First-principles data

rhombohedral LiNbO₃ in R3c, #161, at 12 GPa by HSE06 -> volume 10 Å³/atom; vs experimental value: LiNbO3 (R3c) at ambient pressure: volume 10.62 Å³/atom (293 K, diffraction)
Ga₂AlNSb₂ in Imm2, #44 by PET-MAD-S 1.6 (machine-learned potential) -> lowest optical phonon at the zone centre (negative if imaginary) 66.95 cm⁻¹
Tl₂In₃Br₃I₂ in C2/m, #12 by r²SCAN -> energy of formation -0.8 eV/atom
SnSb₂S₂Te₂ in R3m, #160, +2.4% uniaxial strain along [1-100], other dimensions held by r2SCAN+rVV10 -> energy relative to the unstrained cell 2.987 meV/atom, uniaxial stress, positive in tension 1.231 GPa
TlSbF₆ in R3̄m, #166, +3% shear strain between [1-100] and [11-20] by PBEsol -> lowest optical phonon at the zone centre (negative if imaginary) -31.08 cm⁻¹, mean electronic relative permittivity 2.464, long-wavelength refractive index (mean over directions) 1.570
TaTi3Au2 in Amm2 by PBEsol -> elastic Debye temperature 255.1 K
L12 MnNi₃ in Pm3̄m, #221, -0.8% biaxial strain in the (001) plane by HSE06 -> density of states within about 0.2 eV of the Fermi level 0.305 states/eV per atom, spin polarisation near the Fermi level -22.08 %, largest spin moment on one atom 3.938 μB, energy relative to the unstrained cell 0.598 meV/atom, mean in-plane stress, positive in tension -1.317 GPa; vs experimental value: unstrained MnNi3 (Pm-3m): ordered moment 3.15 μB (for Mn, atomically ordered alloy, approximate value)
Pb₃Zn₂SeTe₄ in R3m, #160 by r²SCAN (remark: without LO-TO splitting) -> top optical phonon 194 cm-1
Nb₂PbC in P6₃/mmc, #194 by r2SCAN+rVV10 -> density of states within about 0.2 eV of the Fermi level 0.413 states/eV per atom
full-Heusler MnCo₂Al by AM05 (remark: without LO-TO splitting) -> top optical phonon 364 cm-1
ordered Cs₁.₅K₀.₅PtH₂ in P4̄m2, #115 by LDA -> calculated band gap 1.5 eV
PdNi₂Al in P4/mmm, #123, -0.5% uniaxial strain along [001] by r²SCAN -> calculated band gap 0.0 eV
NbPtGa in F4̄3m, #216, +2% uniaxial strain along [001] by r²SCAN -> density 10.80 g/cm³, mean distance to the nearest neighbour 2.614 Å, shortest distance from Ga to its first shell of neighbours 2.614 Å, longest distance from Ga to its first shell of neighbours 2.614 Å, mean transverse strain -0.735 %
TiNiAl₂ in Cmcm, #63 by PET-OMat-S (machine-learned potential) -> volume 15 Å³/atom
Bi2In2SO5 in P1 by PBEsol -> hole mass (harmonic mean over directions) 1.126 m_e, shear modulus (Hill average) 29.97 GPa, Young's modulus (Hill average) 80.51 GPa, highest zone-centre vibration of the computed cell 542.5 cm⁻¹, energy of mixing from BiInO3 and BiInS3 in the R-3 structure 48.23 meV/atom, Poisson's ratio (Hill average) 0.343
Ta2WMoP4 in Pmm2 by PBEsol -> elastic Debye temperature 487.9 K